First-principles data

[SevenNet-0 (machine-learned potential)] tetragonal calcium magnesium nickel oxide CaMgNi4O8 [I-4]: volume per atom = 11.0 Å3/atom
[optB88-vdW] orthorhombic zirconium titanium silicide ZrTiSi4(110) surface [F222], 4.3 Å thick film (remark: doubtful): work function φ = 3.87 eV
[MACE-MPA-0 (machine-learned potential)] Be3Y2As4 [P-6m2]: elastic modulus C44 = 25.42 GPa, ω_max(Γ) of the simulation cell = 638.6 cm^-1
[DFT (PBEsol)] hcp Cu(0001) surface, 10.3 Å thick film: mean NN distance = 2.525 Å, height difference between the highest and lowest nuclei in the film = 8.241 Å, shortest interatomic distance = 2.524 Å
[DFT (PBE)] Ga2S3 [R-3c]: volume per atom = 18.7 Å3/atom; vs expt.: Ga2S3 (Cc): volume 21.34 Å³/atom (294 K, diffraction)
[DFT (PBE)] orthorhombic tungsten molybdenum oxide WMoO6 [Amm2], neutral hydrogen interstitial (H_i), 32-atom supercell, elemental reference states (remark: doubtful: it includes the strain energy of another functional's geometry): formation energy E_f = 0.36 eV
[r2SCAN meta-GGA] TiSn2SiO8 [P3m1]: density = 2.512 g/cc, mean NN distance = 1.738 Å, a-axis length = 5.872 Å, unit-cell edge length c = 9.770 Å, average distance from Si to its 4 nearest neighbors = 1.622 Å, average distance from Sn to its 4 nearest neighbors = 1.918 Å
[PET-OMAD-S (machine-learned potential)] orthorhombic hafnium titanium nitride HfTiN(010) surface [Cmmm], 15.1 Å thick film: surface energy per unit area = 2.42 J m-2
[optB88-vdW] triclinic Pt5S4Se6 [P1], neutral platinum vacancy (V_Pt) (site 4 of 5), 30-atom supercell, elemental reference states (remark: doubtful: it includes the strain energy of another functional's geometry): formation energy E_f = 2.45 eV
[DFT-LDA] monoclinic TiNbCu2 intermetallic [P2/m]: mean density of states in a window of roughly ±0.2 eV centred on EF = 0.822 states/eV per atom
[r2SCAN meta-GGA] 3R-CaSi2(11-20) surface, 5.7 Å thick film: mean density of states in a window of roughly ±0.2 eV centred on EF = 0.395 states/eV per atom
[DFT (PBEsol)] Mo2Co2Ni [I4/mmm], (110) surface, 5.5 Å film: work function φ = 4.66 eV
[DFT (PBE)] orthorhombic Ta2AsP [Imm2]: volume per atom = 16.7 Å3/atom
[DFT (PBEsol)] tetragonal titanium niobium nitride Ti2NbN3 [I4/mmm]: a-axis length = 3.024 Å, unit-cell edge length c = 12.79 Å
[r2SCAN meta-GGA] rutile VO2(100) surface [P42/mnm], 11.3 Å thick film (remark: doubtful: it includes the strain energy of another functional's geometry): surface energy per unit area = 0.75 J m-2
[HSE06 hybrid DFT] alpha-GeSe, nanosheet, 3-layer stack: ionization energy = 4.85 eV; vs expt.: GeSe (orthorhombic (GeS-type, Pnma)): ionisation energy 5.47 eV (photoemission)
[DFT (PBEsol)] Al4Ga2Se5S, sheet: EA = 3.88 eV
[DFT (PBE)] hexagonal Rh3Cu2Pd intermetallic [P-62m]: density = 10.87 g/cc, mean NN distance = 2.670 Å, a-axis length = 4.644 Å, unit-cell edge length c = 4.435 Å, average distance from Cu to its 12 nearest neighbors = 2.689 Å, average distance from Pd to its 12 nearest neighbors = 2.701 Å
[DFT (PBE)] orthorhombic Pt2GeSi [Pmc21]: mean density of states in a window of roughly ±0.4 eV centred on EF = 0.247 states/eV per atom
[DFT (PBE)] hexagonal indium telluride InTe(10-10) surface [P63/mmc], 11.2 Å thick film: calculated bandgap energy = 0.00 eV; vs expt.: bulk InTe (tetragonal TlSe-type, I4/mcm): band gap 0.4 eV (77 K, scanning tunnelling spectroscopy)
[r2SCAN meta-GGA] rock-salt MgO(001) surface, 17.0 Å thick film (remark: doubtful: it includes the strain energy of another functional's geometry): surface energy per unit area = 1.16 J m-2; vs expt.: surface energy 1.2 J/m² (rock-salt, (001) face)
[DFT (PBEsol)] trigonal hafnium tin carbide HfSn5C6 [P31m]: ΔHf = 0.71 eV/atom
[SevenNet-l3i5 (machine-learned potential)] MgZn2O3 [P3m1], N substituting for O (next to 3 Mg and 1 Zn), 1 in 12: energy of substitution = 5.24 eV
[DFT (PBE)] PtNiSi2 [Pmn21], (010) surface, 10.8 Å film: surface energy per unit area = 1.72 J m-2